DFT results

Se [P3<sub>1</sub>21, #152]; PET-OMAD-S+D3(BJ) (machine-learned potential); cell volume per atom: 22 Å³/atom [experiment: volume 27.26 Å³/atom (diffraction)]
B2AlP2As [P3m1], +2.4% uniaxial strain along [0001]; DFT (PBEsol); cell volume per atom: 15 Å³/atom
Ga4PAs3 [Amm2]; DFT (PBEsol); cell volume per atom: 22 Å³/atom
zinc-blende BP [F-43m]; DFT (PBEsol); cell volume per atom: 12 Å³/atom [experiment: volume 11.68 Å³/atom (diffraction)]